Calculated properties

Zn$_4$SnGeSi$_2$N$_8$ (P1, No. 1)
functional: PET-OMat-S (machine-learned potential)
mean atomic volume: 11.6 Å³/atom

La$_3$TiAl$_2$O$_9$ (P4/mmm, No. 123)
functional: PBE
mean atomic volume: 11.6 Å³/atom

MnAlO$_3$ (P$\bar{1}$, No. 2), (001)-plane biaxial strain: -2.4%
functional: MACE-MPA-0 (machine-learned potential)
mean atomic volume: 9.6 Å³/atom

Cr3Si-type Mo$_3$Pt
functional: PBE
mean atomic volume: 15.7 Å³/atom
experiment: volume 15.50 Å³/atom (diffraction)

ZnCu (P4mm, No. 99)
functional: PBEsol
mean atomic volume: 12.3 Å³/atom
experiment: ZnCu (Pm-3m): volume 12.77 Å³/atom (diffraction)

NbMoCo$_6$ (P$\bar{6}$m2, No. 187)
functional: PET-OMat-S (machine-learned potential)
mean atomic volume: 11.8 Å³/atom

In$_3$B$_2$N$_5$ (R3m, No. 160)
functional: PET-OMAD-S (machine-learned potential)
mean atomic volume: 11.6 Å³/atom

TaVO5 (Pm)
functional: MACE-MPA-0 (machine-learned potential)
mean atomic volume: 13.2 Å³/atom
experiment: TaVO5 (Pnma): volume 16.19 Å³/atom (diffraction)

Ni2Ge (P63/mmc), at 20 GPa
functional: LDA
mean atomic volume: 10.2 Å³/atom

HfC (P6$_3$mc, No. 186), (0001)-plane biaxial strain: -1.5%
functional: r²SCAN
mean atomic volume: 15.5 Å³/atom

Ta$_2$W$_3$ (Fmmm, No. 69)
functional: PET-MAD-S 1.6 (machine-learned potential)
mean atomic volume: 16.7 Å³/atom

HfZrO$_4$ (Pc, No. 7), under uniaxial strain of -2% in the [010] direction
functional: PBE
mean atomic volume: 11.4 Å³/atom

AgAuTe (Cmcm, No. 63)
functional: PBE
mean atomic volume: 26.4 Å³/atom

BN (Fmm2, No. 42), (010)-plane biaxial strain: -1.2%
functional: GFN1-xTB (tight binding)
mean atomic volume: 9.1 Å³/atom
experiment: unstrained BN (F-43m): volume 5.91 Å³/atom (diffraction)

AlInN$_2$ (Pm, No. 6), ordering with Pm symmetry, 44% of pairs unlike
functional: PBEsol
mean atomic volume: 10.4 Å³/atom

SnSiO4 (Cmmm), +0.5% uniaxial strain along [100]
functional: PBE+D3
mean atomic volume: 10.3 Å³/atom